InGeSb₂ in R3̄m
functional: optB88-vdW
energy of formation: 0.1 eV per atom

Li2Al in Cmcm
functional: OFR2
volume: 16 Å³ per atom

CoBa₂I₆ in C2/m
functional: M08-SO
computed band gap: 4.5 eV

rock-salt SrO in Fm-3m
functional: SCAN+rVV10
volume: 17 Å³ per atom
expt.: volume = 17.01 Å³/atom (diffraction)

Nb2AlC MAX phase in P63/mmc
functional: TM
density of states within about 0.2 eV of the Fermi level: 0.394 states/eV per atom

Mg₂NiO₃ in Immm, uniaxial [100] strain of -1%
functional: PBEsol+U
largest spin moment on one atom: 1.748 μB
energy relative to the unstrained cell: 0.929 meV/atom
uniaxial stress, positive in tension: -3.183 GPa

CoPdAgIn in Pmmm
functional: GGA-PBEsol
remark: doubtful: it relaxed to a cell whose proportions differ from the given one's by over 8%
density of states within about 0.2 eV of the Fermi level: 0.942 states/eV per atom
mean Fermi velocity: 1.976 10⁵ m/s
spin polarisation near the Fermi level: -74.47 %
largest spin moment on one atom: 1.207 μB

Zn₂ZrN₂ in P3̄m1, lattice fixed to that of Mg₂ZrN₂
functional: GGA-PBEsol
resistivity times mean free path, ρλ (along c): 80.36 10⁻¹⁶ Ω m²

Pt₂ZrS₃Se₃ in P3m1, at 2 GPa
functional: HSE06+D3(BJ)
volume: 19 Å³ per atom

LaFe₂Si₂ in I4/mmm
functional: GGA-PBEsol
lattice constant a: 4.009 Å
lattice constant c: 9.786 Å
density: 6.477 g/cm³
mean distance to the nearest neighbour: 2.440 Å
expt.: a = 4.059, c = 10.163 Å (powder X-ray diffraction)

Rb₂ZrClI₂Br₃ in Fmm2
functional: mBEEF
remark: doubtful: the cell and its end members may not have kept one structure
energy of mixing from Rb2ZrClBr5 and Rb2ZrClI5 in the I4mm structure: 2.619 meV/atom

Ta₄W₂Ru₃ in P3̄m1
functional: WC
density of states within about 0.2 eV of the Fermi level: 0.943 states/eV per atom

Sb3Ga2N4As in R3m
functional: HSE06
computed band gap: 0.0 eV

trigonal barium disilicide in P3̄m1, at 0.5 GPa
functional: HSE03
volume: 25 Å³ per atom
expt.: BaSi2 (P-3m1) at ambient pressure: volume = 25.20 Å³/atom (diffraction)

CaLiBi in I4/mmm
functional: r²SCAN
density of states within about 0.2 eV of the Fermi level: 0.179 states/eV per atom

Ti₈CN in Fm3̄m
functional: LAK
density of states within about 0.4 eV of the Fermi level: 1.184 states/eV per atom
energy of mixing from Ti4N and Ti4C in the Pm-3m structure: -4.566 meV/atom